DFT results

According to DFT-LDA, Sb substituting for Se (next to 2 Sn and 1 Zr) in ZrSnSe4 in P2/m (1 in 16) has a density of states within about 0.4 eV of the Fermi level of 0.295 states/eV per atom.

According to DFT (PBEsol), a (11-20) thin film of AgCo (around 8 angstroms thick, outermost silver swapped out for palladium) has a calculated band gap of 0.00 eV.

At the DFT (PBE) level, AlTlZnO4 in R3m (remark: doubtful) shows a lattice constant c of 26.24 Å.

At the WC level, the (0001) surface of hcp Cu in P63/mmc (22.7 Å film) shows a calculated band gap of 0.00 eV. In experiments on bulk Cu (Fm-3m), the band gap is 0 eV (a metal, no gap).